Calculated properties

Task: estimate the r²SCAN result for tetragonal LiMn2RhPt2 (P4/mmm).
Answer: V/N 14 Å³ per atom

Q: What does r2SCAN+rVV10 give for monoclinic Al(NO3)2F (C2/c)?
A: The V/N is 11 Å³ per atom.

Q: What does r2SCAN+rVV10 give for monoclinic LiY2TaS6 (P21/c) (no spin)?
A: The V/N is 19 Å³ per atom.

Task: estimate the r2SCANh result for rhombohedral Ba3Sm4O9 (R3).
Answer: V/N 18 Å³ per atom

Task: estimate the r²SCAN result for hexagonal NaSnAs (P63mc).
Answer: V/N 27 Å³ per atom

Q: What does r²SCAN give for Ag2CdGeO4 (P4/nbm)?
A: The V/N is 14 Å³ per atom.

Q: What does r²SCAN give for tetragonal LaGaO3 (P4/mbm)?
A: The V/N is 12 Å³ per atom.
Experiment gives LaGaO3 (Pnma) a volume of 11.74 Å³/atom (diffraction).

Task: estimate the r2SCAN+rVV10 result for tetragonal Sc2MnAlBi (P4/nmm).
Answer: V/N 22 Å³ per atom

Q: What does r²SCAN give for triclinic Mg2Ta2O5 (P-1)?
A: The V/N is 11 Å³ per atom.

Task: estimate the r²SCAN result for tetragonal MnCo2Cu2Be2Ga (P4/mmm).
Answer: V/N 11 Å³ per atom

Q: What does r²SCAN give for Pd13Cu19 (Fm-3m)?
A: The V/N is 13 Å³ per atom.

Q: What does r²SCAN give for triclinic NiZrWN4 (P1)?
A: The V/N is 12 Å³ per atom.